crystal & symmetry & system & method & remark & result & experiment \\
\hline
Te3Se5 & Pm-3m & - & PBE+D3 & - & near-Fermi-level density of states (DOS, window half-width ≈ 0.4 eV) 0.560 states/eV per atom; highest Gamma-point phonon wavenumber of the calculated cell 179.8 cm^-1 & - \\
chalcopyrite InLiTe$_{2}$ & - & (110) face, film 11.5 angstroms in thickness & HSE06@PBE & - & calculated direct gap E$_{g}$,dir 2.356 eV & bulk InLiTe2 (tetragonal, I-42d): band gap = 1.5 eV (direct) \\
K2BiSbTe4 & C2/m & (010) surface, 4.5 Å film & SevenNet-l3i5 (machine-learned potential) & - & specific surface energy 0.11 J/m² & - \\
PdCo & R$\bar{3}$m, rhombohedral & (11$\bar{2}$0) face, film 6.7 angstroms in thickness & DFT-PBE & - & specific surface energy 1.71 J/m² & - \\
HgBa & Pm$\bar{3}$m, cubic & (110) face, film 17.3 angstroms in thickness & DFT-PBEsol & - & near-Fermi-level density of states (DOS, window half-width ≈ 0.2 eV) 0.823 states/eV per atom & - \\
In3Al2GaSe6 & - & sheet & revTPSS & - & reciprocal of the direction-averaged inverse hole effective mass 2.909 m_0 & - \\
tetragonal TiSrO$_{3}$ & I4/mcm, tetragonal & N replacing O (6-fold site), doped with 16.7% nitrogen & DFT-PBEsol & - & net spin magnetisation per cell 1 Bohr magnetons; largest atomic spin magnetic moment 0.253 Bohr magnetons & - \\
Sc3In2N5 & C2/m & neutral N vacancy (next to 4 In and 2 Sc), 30-atom cell, from the pure elements & optB88-vdW & doubtful: it includes the strain energy of another functional's geometry & formation energy 2.22 eV & - \\
Sn2Ge3Se2Te2S & Cm & - & DFT-PBEsol & - & mean nearest-neighbour (NN) distance of tellurium for a coordination number of 6 3.044 Å; mean nearest-neighbour (NN) distance of sulfur for a coordination number of 6 2.898 Å & - \\
MgZnSn2O6 & R3 & neutral O vacancy (site 1 of 2), 40-atom cell, from the pure elements & DFT (LDA) & doubtful: it includes the strain energy of another functional's geometry & formation energy 4.16 eV & - \\
GaScO$_{3}$ & C2/m, monoclinic & - & DFT-PBEsol & - & ε$_{s}$ 13.4 & - \\
rock-salt YN & Fm-3m & (110) surface, 5.1 Å film & DFT (LDA) & doubtful: it includes the strain energy of another functional's geometry & specific surface energy 2.91 J/m² & - \\
VNbO4 & I41md & neutral Nb-on-V antisite, 36-atom cell & DFT-HSE06 & - & net spin magnetisation per cell 12 Bohr magnetons; largest atomic spin magnetic moment 1.755 Bohr magnetons & - \\
Ni3Fe & Pmmn & (100) surface, 8.1 Å film & DFT-PBE & - & ⟨d$_{NN}$⟩ 2.462 Å; z$_{max}$ − z$_{min}$ of the slab's atomic positions 6.086 Å; smallest interatomic separation 2.457 Å & - \\
wurtzite ZnSe & P63mc & (10-10) surface, 3.4 Å film & DFT-PBEsol & - & ionization energy 5.71 eV & ZnSe (phase not stated): ionisation energy = 6.82 eV (photothreshold) \\
TiZrPb$_{2}$O$_{6}$ & Fm$\bar{3}$m, cubic & - & DFT-PBEsol & - & mean electronic dielectric constant ε$_{∞}$ 7.639 & PbZr0.5Ti0.5O3 (perovskite, P4mm): electronic permittivity = 5.64 (film, spectroscopic ellipsometry) \\
Mo$_{3}$NbC$_{2}$N$_{2}$ & P3m1, trigonal & P replacing C (next to 6 Mo), 1/8 substitution & DFT-r2SCAN & - & near-Fermi-level density of states (DOS, window half-width ≈ 0.4 eV) 0.294 states/eV per atom & - \\
KRbCl$_{2}$ & R$\bar{3}$m, rhombohedral & (11$\bar{2}$0) face, film 9.0 angstroms in thickness & DFT-PBEsol & - & ⟨d$_{NN}$⟩ 3.063 Å; z$_{max}$ − z$_{min}$ of the slab's atomic positions 6.725 Å; smallest interatomic separation 3.003 Å & - \\
IrLaGe$_{3}$ & I4mm, tetragonal & (100) face, film 6.7 angstroms in thickness & rev-vdW-DF2 & - & near-Fermi-level density of states (DOS, window half-width ≈ 0.2 eV) 0.396 states/eV per atom & - \\
B31 NiSi & - & - & RPBE & - & near-Fermi-level density of states (DOS, window half-width ≈ 0.2 eV) 0.261 states/eV per atom & - \\
MoTaN$_{2}$ & P$\bar{3}$m1, trigonal & C replacing N, doped with 25% carbon & DFT-PBE & - & near-Fermi-level density of states (DOS, window half-width ≈ 0.4 eV) 0.329 states/eV per atom & - \\
CdTeMoO$_{6}$ & P$\bar{4}$2$_{1}$m, tetragonal & - & PBE+D3(BJ) & - & calculated direct gap E$_{g}$,dir 3.205 eV & band gap = 3.59 eV (tetragonal) \\
CuCo$_{2}$ & C2/m, monoclinic & - & MEAM (force field) & without LO-TO splitting & top zone-centre optical mode 253 cm^-1 & - \\
NiFe$_{3}$P$_{2}$ & Pmn2$_{1}$, orthorhombic & (100) face, film 7.0 angstroms in thickness & DFT-PBEsol & - & magnetic moment 0.82 μB/atom & - \\
LiC & Immm & (100) surface, 9.1 Å film & LAK & doubtful: it includes the strain energy of another functional's geometry & specific surface energy 0.58 J/m² & - \\
GaInSSe & R3m, rhombohedral & sheet, 1L & PBE+D3(BJ) & doubtful & ionization energy 6.39 eV & - \\
α-CdSO4 & Pmn21 & (100) surface, 16.3 Å film & r²SCANh+D4 & - & calculated direct gap E$_{g}$,dir 5.040 eV & - \\
PtZrSe$_{2}$Te$_{2}$ & Pm, monoclinic & - & vdW-DF-cx & doubtful: it includes the strain energy of another functional's geometry & formation enthalpy -0.73 eV per atom & - \\
Ti$_{4}$N$_{4}$SO & Cm, monoclinic & - & MACE-MPA-0 (machine-learned potential) & doubtful: the cell and its end members may not have kept one structure & energy relative to the composition-weighted average of Ti$_{2}$N$_{2}$O and Ti$_{2}$N$_{2}$S in their Cmc21 forms 15.75 meV per atom & - \\
rhombohedral TiBaO$_{3}$ & - & - & r²SCANh & - & calculated energy gap 3.71 eV & TiBaO3 (tetragonal, P4mm): band gap = 3.26 eV (298 K) \\
PbCdSTe & R3m, rhombohedral & Bi replacing Pb, 1/7 substitution & optB88-vdW & doubtful & ΔE$_{sub}$ 0.58 eV & - \\
Bi$_{3}$Au$_{2}$Ag$_{2}$K$_{8}$Sb & Cm, monoclinic & - & revPBE & doubtful: it includes the strain energy of another functional's geometry & energy relative to the composition-weighted average of K$_{4}$AgAuSb$_{2}$ and K$_{4}$AgAuBi$_{2}$ in their C2/m forms 0.680 meV per atom & - \\